DFT results

Ni₃S₈Ta₂ (Pbam), neutral S monovacancy, S-rich by DFT (r2SCAN) → defect formation energy 2.25 eV
Al₄Ba₆O₁₅Tb₂ (P2/c) by DFT (r2SCAN) → elastic shear modulus 59 GPa, elastic modulus 149 GPa
perovskite CdO₃V (Pnma) by DFT (r2SCAN) → heat of formation -2.08 eV atom⁻¹
BaCd₂Cl₆ (P3̄1m) by r2SCAN+rVV10 → atomic volume 29.0 Å³ per atom
CdF₆Sn (R3̄) by hybrid DFT (HSE06) → theoretical VBM–CBM gap 6.27 eV
Br₂Yb (Pbca) by DFT (r2SCAN) → atomic volume 29.5 Å³ per atom; vs lab value: Br2Yb (Pnnm): volume = 33.46 Å³/atom (diffraction)
Co₂GaHf (Fm3̄m), (331) facet by DFT (r2SCAN) → surface formation energy 2.40 J/m²
In₃₁MnSe₁₆Sn₁₆ (P2) by r2SCAN+rVV10 (remark: the magnetic order is undecided) → magnetic moment 0.00 μB/atom
Ba2Ge2Te5 (Pna21) by r2SCAN+rVV10 → magnetic moment 0.00 μB/atom
TaNb4C4 (I4/m) by DFT (PBEsol) → magnetic moment 0.00 μB/atom
Al₄Mo₂Zr (I4/mmm) by DFT (r2SCAN) → atomic volume 16.4 Å³ per atom
Cu₂InLa₂ (P4/mbm) by r2SCAN+rVV10 → magnetic moment 0.00 μB/atom
Al₈As₇N (F4̄3m) by DFT (r2SCAN) → elastic shear modulus 48 GPa, elastic modulus 121 GPa
PdCu5Ga2 (P-4m2), (113) surface by DFT (r2SCAN) → surface formation energy 1.40 J/m²
La7Ti8RuSb8O48 (P312) by r2SCANh (remark: the magnetic order is undecided) → largest local moment 3.57 Bohr magnetons, Js 0.06 T
Ga₂Mg₃Sr (C2/m), (201̄) facet by DFT (r2SCAN) → surface formation energy 0.75 J/m²
CaZn2As2 (P-3m1) by a search for surface states (r2SCAN) (remark: may differ on a face or cut of like energy) → theoretical in-gap extent of unoccupied surface states below the bulk CBM 0.00 eV, theoretical extent of occupied surface states into the band gap 0.00 eV, theoretical combined extension of occupied and unoccupied surface states into the gap 0.00 eV
Zr4Co7Ga6 (Im-3m) by DFT (r2SCAN) → atomic volume 14.7 Å³ per atom
MgCd2S3 (Cmc21), (010) surface by DFT (r2SCAN) → surface formation energy 0.49 J/m²
KNaNbO₅Pr (P4/nmm), Pr antisite on the K site by the study of a defect in HSE06 (on r2SCAN's structures) (remark: 4f levels left out) → HSE06 defect acceptor level above the VBM 4.72 eV
GaTe₂Tl (I4/mcm) by hybrid DFT (HSE06) → theoretical min. direct gap 0.92 eV, theoretical SOC-corrected band gap 0.72 eV; vs lab value: band gap = 0.84 eV (thermal gap from electrical transport)
MgCd2Se2S (Imm2) by r2SCAN+rVV10 → elastic shear modulus 16 GPa, elastic modulus 44 GPa
PrRhO3 (Pnma) by the study of doping limits (r2SCAN, against HSE06's band edges) → n-type doping limit below the CBM 0.418 eV, p-type doping limit above the VBM -1.48 eV
AgSr (P6₃/mmc) by r2SCAN+rVV10 → atomic volume 35.9 Å³ per atom; vs lab value: AgSr (Pnma): volume = 31.64 Å³/atom (diffraction)